First-principles data

Ba2SrTi3O9 [P-3m1, #164] | DFT-PBE | me*: 0.60 m0
cubic PbTiO3 [Pm-3m], started as Pmmm | vdW-DF-C09 | incompressibility: 194 GPa; vs expt.: PbTiO3 (tetragonal perovskite, P4mm): bulk modulus = 88 GPa (single crystal, Brillouin light scattering)
RbNa2V3O9 [P-1] | PBE+U | volume per atom: 16.3 A^3/atom
LaYAl2O6 [Imm2, #44] | WC (remark: doubtful: it includes the strain energy of another functional's geometry) | E_f: -3.39 eV/atom
MgHgSeTe [R3m], -1.5% uniaxial strain along [1-100] | DFT-PBEsol | volume per atom: 30.3 A^3/atom
La2Mn2O7 [Fd-3m, #227] | SevenNet-l3i5 (machine-learned potential) | incompressibility: 169 GPa
ScGa2AlO6 [P-6m2] | DFT-PBEsol | volume per atom: 10.6 A^3/atom
Ge2SbAsTe5 [P3m1, #156] | revPBE (remark: doubtful: the gap is so narrow that the bands may be inverted) | hole conductivity effective mass (directional harmonic mean): 0.036 m0
SnO (tin(II) oxide) [P4/nmm, #129], fixed PbO cell | r2SCAN+rVV10 | incompressibility: 19 GPa; vs expt.: SnO (P4/nmm): bulk modulus = 35 GPa (powder, energy-dispersive X-ray diffraction under pressure)
LaHfNO2 [I212121, #24] | optB88-vdW (remark: doubtful: it includes the strain energy of another functional's geometry) | E_f: -3.18 eV/atom
ordered CoGe0.25Si0.75 [R3, #146], biaxial ε∥ = -2.25%, (0001) plane | SCAN | volume per atom: 10.5 A^3/atom
NaZnVO4 [Cmcm, #63] | PET-OMat-S (machine-learned potential) | incompressibility: 73 GPa
In4Al2As3Sb3 [C2, #5], fixed In4Ga2As3Sb3 cell | DFT-r2SCAN | average nearest-neighbour interatomic distance: 2.587 Å | mean Al-site bond distance (CN = 4): 2.577 Å
SnGeIn2Te5 [R3m] | rSCAN | electronic density of states near the Fermi level (within about 0.2 eV): 0.285 states/eV per atom
CuPt-ordered GaAs0.5Sb0.5 [R3m, #160], -1% uniaxial strain parallel to [0001] | DFT-PBEsol | electronic density of states near the Fermi level (within about 0.2 eV): 0.028 states/eV per atom | strain-induced change in total energy: 0.952 meV per atom | tension-positive uniaxial stress: -1.098 GPa
YGa2Al2N5 [Cm, #8] | PET-OMAD-S+D3(BJ) (machine-learned potential) (remark: without LO-TO splitting) | highest-frequency Γ mode without LO–TO splitting: 730 cm-1
ordered Zr0.25Ti0.75Si [Pm, #6], at 8 GPa | DFT-r2SCAN | distance from titanium to the furthest atom in its first coordination sphere: 2.801 Å | volume change: -4.684 %
Ni2CoPd [P4/mmm, #123] | PET-OMat-S (machine-learned potential) | volume per atom: 12.0 A^3/atom
Zn3S2Se [I-4m2, #119] | DFT-PBE | volume per atom: 21.4 A^3/atom
ordered PtGe0.5Si0.5 [Pmn21, #31] | DFT-PBE | total density of states (TDOS) at EF: 0.224 states/eV per atom
TiO2 [Fd-3m], -2.4% uniaxial strain along [001] | GFN1-xTB (tight binding) | strain-induced change in total energy: 1.231 meV per atom | tension-positive uniaxial stress: -0.739 GPa
ordered Sn0.5Ge0.5Se0.25S0.5Te0.25 [Pm, #6], ordered Pm structure with 22% unlike-atom pairs | MACE-MPA-0 (machine-learned potential) | volume per atom: 26.7 A^3/atom
AuInSn [I4mm, #107] | PBE+D3(BJ) | ρ: 10.58 g/cm³ | average nearest-neighbour interatomic distance: 2.993 Å | cell length a: 3.293 Å | lattice constant c: 12.46 Å | mean Au-site bond distance (CN = 12): 3.096 Å
KIn2CSb [P4mm, #99], biaxial ε∥ = +1.5%, (001) plane | DFT-r2SCAN | mean in-plane stress σ∥ (positive = tensile): 0.934 GPa
PbSiO3 (lead(II) metasilicate) [Pm-3m, #221] | MACE-MPA-0 (machine-learned potential) | E_f: -1.88 eV/atom; vs expt.: PbSiO3 (phase not stated): formation enthalpy = -1145 kJ/mol, or -2.3734 eV/atom (298 K)
Sr3FeIrO6 [R-3c, #167] | DFT-PBEsol | volume per atom: 13.2 A^3/atom
cubic SrNbO3, -1% uniaxial strain parallel to [110] | DFT-PBE | electronic density of states near the Fermi level (within about 0.2 eV): 0.251 states/eV per atom | strain-induced change in total energy: 0.756 meV per atom | tension-positive uniaxial stress: -1.770 GPa
Hf2NiCu [Amm2], +1.6% biaxial strain in the (010) plane | DFT-PBE | average vF: 2.135 10⁵ m/s
SiGe2N4 [P21/m] | MS2 | me*: 0.31 m0
NiH (nickel monohydride) [P42/mmc, #131] | PET-OMAD-S (machine-learned potential) | minimum optical phonon frequency ω_min at the Γ point (imaginary modes negative): 26.75 cm-1
HfSn3O8 [C222] | DFT-PBEsol | minimum optical phonon frequency ω_min at the Γ point (imaginary modes negative): 99.42 cm-1 | mean clamped-ion dielectric constant: 4.074 | directionally averaged long-wavelength refractive index: 2.018
NbWTe4, 2D slab, both in-plane lattice constants changed by -1.5% | PET-OMAD-S (machine-learned potential) | strain-induced change in total energy: 3.982 meV per atom | average in-plane stress (tensile positive): -1.197 N/m